{"compound": "Y₇TcSi₈O₂₈", "space_group": "No. 1", "method": "HSE06 hybrid DFT", "theoretical band gap [eV]": 2.96}
{"compound": "Ba₄Ta₆O₁₉", "space_group": "No. 197", "method": "r2SCAN meta-GGA", "theoretical band gap [eV]": 2.46}
{"compound": "alpha-copper(I) gallium oxide", "method": "DD-RSH-CAM with spin-orbit coupling", "theoretical band gap [eV]": 3.17, "experiment": "band gap 2.55 eV (powder, optical absorption)"}
{"compound": "RbGaO₂", "space_group": "No. 61", "method": "HSE06 hybrid DFT", "theoretical band gap [eV]": 4.88}